DFT results

r²SCAN+rVV10 predicts that the Ga_Fe defect in trigonal Ba3CaFe2O9 (P-3m1) (1 out of 6) has a computed maximum gap around the Fermi energy of 1.099 eV and a computed highest occupied to lowest unoccupied eigenvalue gap of 0.000 eV.
HSE06 predicts that rhombohedral Rb3K2CuAs2 (R-3m) has an arithmetic mean of the Voigt and Reuss shear moduli of 8.44 GPa, an E_VRH of 21.87 GPa, an elastic tensor component C11 of 34.11 GPa, an elastic tensor component C12 of 13.06 GPa, an elastic tensor component C13 of 4.99 GPa and an elastic tensor component C33 of 46.51 GPa.
SevenNet-l3i5 (machine-learned potential) gives orthorhombic Li3AgO4 (Pmmm) a mean atomic volume of 13 Å³ per atom.
As measured, bulk TbTaO4 (C2/c) has a band gap of 4.0 eV (optical transmittance). HSE12 gives a (010)-oriented monoclinic terbium tantalate surface (C2/c) (10.9 Å thick film) (remark: doubtful) a computed bandgap energy of 5.5 eV.
PBEsol predicts that the neutral Pb_Sn defect in orthorhombic Pb3SnSe3Te (Amm2) (32-atom cell, chemical potentials of the pure elements) has an E_f of -0.2 eV.
r2SCAN predicts that monoclinic copper selenate (C2/c) has a computed maximum gap around the Fermi energy of 1.550 eV and a computed highest occupied to lowest unoccupied eigenvalue gap of 1.550 eV.
r2SCAN gives a (010)-oriented orthorhombic ordered Cd0.2Zn0.8S0.6Te0.4 surface (Imm2) (6.1 Å thick film) an E_vac − E_CBM of 3.8 eV.
PBEsol predicts that Hf2RuZn (P4/mmm) has an average DOS within approximately ±0.2 eV of the Fermi level of 0.408 states/eV per atom, an arithmetic mean of the Voigt and Reuss shear moduli of 70.99 GPa, an E_VRH of 185.5 GPa, an elastic tensor component C11 of 265.3 GPa, an elastic tensor component C12 of 113.5 GPa and an elastic tensor component C13 of 123.4 GPa.